rock salt PbS, [110] axis strained uniaxially by -0.5% | DFT-r2SCAN | volume 26.6 Å3/atom [measured: unstrained PbS (Fm-3m): volume = 25.91 Å³/atom (150 K, diffraction)]
AuCaBi (space group F-43m) | WC | volume 26.8 Å3/atom [measured: volume = 26.80 Å³/atom (diffraction)]
Y4GaN5 (space group Immm) | DFT-HSE06 | volume 13.6 Å3/atom
Sc2Si3 (space group Imm2) | optB88-vdW | volume 18.3 Å3/atom
TiWVC3 (space group P3m1), biaxial ε_∥ = -1%, (10-10) plane | DFT-r2SCAN | volume 9.7 Å3/atom
SbGa3Se4Te2 (space group Cm) | DFT-r2SCAN | volume 30.0 Å3/atom
MgY2Au (space group P4/mmm) | DFT-r2SCAN | volume 25.1 Å3/atom
Ba2Sn (space group I4/mmm) | DFT-HSE06 (remark: doubtful: it relaxed to a cell whose proportions differ from the given one's by over 8%) | volume 48.6 Å3/atom